Simulation summary

Q: What does SevenNet-0 (machine-learned potential) give for CrNiAuPd (Pmmm)?
A: The volume per atom is 14.5 A^3/atom.

Q: What does PET-OMAD-S (machine-learned potential) give for AlGaInN3 (P3m1, #156) (-1% axial strain in the [0001] direction)?
A: The volume per atom is 12.3 A^3/atom.

Q: What does HSE06 hybrid DFT give for HfSnV (I4/mmm, #139)?
A: The volume per atom is 19.0 A^3/atom.

Q: What does HSE06 hybrid DFT give for Mo3Si2V3 (R32, #155)?
A: The volume per atom is 13.4 A^3/atom.

Q: What does SevenNet-l3i5+D3(BJ) (machine-learned potential) give for Cs4P2Zn (R-3m, #166)?
A: The volume per atom is 43.7 A^3/atom.

Q: What does PET-OMat-S+D3(BJ) (machine-learned potential) give for AgTe2Y (P2/m, #10)?
A: The volume per atom is 30.0 A^3/atom.

Task: estimate the GGA-PBEsol result for Hg2MoO8W (C2, #5).
Answer: volume per atom 13.6 A^3/atom

Task: estimate the PBEsol+D3(BJ) result for CH5NO2 (Pc, #7) (at 2 GPa).
Answer: volume per atom 7.7 A^3/atom

Q: What does GGA-PBEsol give for BaMgSn2Te4 (P2/m, #10)?
A: The volume per atom is 32.8 A^3/atom.

Task: estimate the r2SCAN meta-GGA result for CRe3 (P-6m2, #187).
Answer: volume per atom 12.3 A^3/atom

Q: What does HSE06 hybrid DFT give for B2 NiMn (Pm-3m) (+0.8% uniaxial strain along [110])?
A: The volume per atom is 13.0 A^3/atom.
Measurements on unstrained NiMn (Pm-3m) find a volume of 13.23 Å³/atom (diffraction).

Q: What does r2SCAN meta-GGA give for K2NiSe2 (Immm)?
A: The volume per atom is 25.6 A^3/atom.